DFT results

1. wurtzite HgS (P6_3mc): SOGGA bulk modulus B_0 62 GPa; vs measured: HgS (P3221): bulk modulus 19.4 GPa (powder, high-pressure X-ray diffraction to 20 GPa)
2. MgAl2Se2S2 (C2): r2SCAN bulk modulus B_0 45 GPa
3. TlSbF6 (R-3m), relaxed from C2/m: LDA bulk modulus B_0 37 GPa
4. Ti2CoPt2Si4 (P-3m1): r2SCAN bulk modulus B_0 171 GPa